First-principles data

## Ti₂GeC MAX phase (P6₃/mmc)
MS2 results
isotropic shear modulus: 119 GPa
isotropic Young's modulus: 289 GPa
isotropic Poisson's ratio: 0.217
elastic constant C11: 314 GPa
elastic constant C12: 81.9 GPa
elastic constant C13: 106 GPa

## Mg₄₈Si₃₄O₁₄₇H₆₂ (Pm)
revPBE+D3 results
volume: 10 Å³/atom

## zinc-blende ZnTe
vdW-DF-cx results
longitudinal speed of sound: 3.73 km/s
transverse speed of sound: 2.01 km/s
Debye temperature: 217 K
measured: longitudinal speed of sound = 3.8 km/s (298 K), Debye temperature = 223 K (zincblende, from elastic constants, low-temperature limit)

## UO2 (Fm-3m)
PBEsol results
elastic constant C33: 398 GPa
elastic constant C44: 78.9 GPa
elastic constant C66: 78.9 GPa
measured: C44 = 60 GPa (fluorite)

## zinc-blende AlAs (F4̄3m)
revPBE+D3 results
longitudinal speed of sound: 5.87 km/s
transverse speed of sound: 3.28 km/s
Debye temperature: 382 K
measured: longitudinal speed of sound = 5.7 km/s (approximate, derived from GaAs/AlAs superlattice line frequencies with elastic model, along growth axis, Raman folded acoustic phonons), Debye temperature = 417 K (cubic, 300 K)

## YGG (Ga₅Y₃O₁₂)
revPBE+D3 results
energy of formation: -2.5 eV/atom

## tetragonal YLiF₄
SCAN results
bulk modulus: 88 GPa
measured: bulk modulus = 81 GPa

## β-GeS₂ (P2₁/c)
SCAN results
energy of formation: -0.4 eV/atom
measured: formation enthalpy = -125 kJ/mol (at 298 K, by fluorine bomb calorimetry)